DFT results

r2SCAN+rVV10 run on Ti₃CrS₈ (R3̄m) (remark: the magnetic order is undecided) finished: max. atomic moment = 2.48 Bohr magnetons, μ_0M_s = 0.00 T, absolute value of the spin polarization at E_F = 0.00 %, lowest energy among non-FM spin configurations, referenced to FM = -1 meV per magnetic atom
r²SCAN run on Al₄Cr (Cm) finished: max. atomic moment = 1.72 Bohr magnetons, μ_0M_s = 0.00 T, absolute value of the spin polarization at E_F = 0.00 %
r²SCAN run on Mn₂NiS₄ (Fd3̄m) finished: max. atomic moment = 3.57 Bohr magnetons, μ_0M_s = 0.59 T, absolute value of the spin polarization at E_F = 100 %, lowest energy among non-FM spin configurations, referenced to FM = 67 meV per magnetic atom
r²SCAN run on AgSi₁₅C₁₆ (Cm) finished: max. atomic moment = 0.31 Bohr magnetons, μ_0M_s = 0.00 T, lowest energy among non-FM spin configurations, referenced to FM = -16 meV per magnetic atom
r²SCAN run on CoSi₁₅C₈N₃₂ (P1) finished: max. atomic moment = 2.80 Bohr magnetons, μ_0M_s = 0.00 T, lowest energy among non-FM spin configurations, referenced to FM = -1 meV per magnetic atom
r2SCAN+U+rVV10 run on NiWO4 (P2/c) finished: max. atomic moment = 1.70 Bohr magnetons, μ_0M_s = 0.00 T, lowest energy among non-FM spin configurations, referenced to FM = -8 meV per magnetic atom [expt.: ordered moment 2.25 μB (single crystal, for Ni, single-crystal neutron diffraction)]
r²SCAN run on TiEuAs₂ (R3̄m) (remark: the magnetic order is undecided) finished: max. atomic moment = 6.68 Bohr magnetons, μ_0M_s = 0.00 T, absolute value of the spin polarization at E_F = 0.00 %, lowest energy among non-FM spin configurations, referenced to FM = -2 meV per magnetic atom
r²SCAN run on Ga₆Gd (P4/nbm) finished: max. atomic moment = 7.12 Bohr magnetons, μ_0M_s = 0.00 T, absolute value of the spin polarization at E_F = 0.00 %, lowest energy among non-FM spin configurations, referenced to FM = -10 meV per magnetic atom
r²SCAN run on Bi₇Ni₈WY₈ (F4̄3m) (remark: the magnetic order is undecided) finished: max. atomic moment = 0.42 Bohr magnetons, μ_0M_s = 0.02 T, lowest energy among non-FM spin configurations, referenced to FM = 2 meV per magnetic atom
r2SCAN+rVV10 run on CrAgP₂Se₆ (C2/c) (remark: the magnetic order is undecided) finished: max. atomic moment = 2.91 Bohr magnetons, μ_0M_s = 0.00 T, lowest energy among non-FM spin configurations, referenced to FM = 0.0 meV per magnetic atom
r2SCAN+U run on Ni₂ZnO₄ (I4₁/a) finished: max. atomic moment = 1.00 Bohr magnetons, μ_0M_s = 0.34 T, lowest energy among non-FM spin configurations, referenced to FM = 8 meV per magnetic atom
r2SCAN+rVV10 run on Gd2SBr2 (R-3m) finished: max. atomic moment = 7.04 Bohr magnetons, μ_0M_s = 0.00 T, absolute value of the spin polarization at E_F = 0.00 %, lowest energy among non-FM spin configurations, referenced to FM = -44 meV per magnetic atom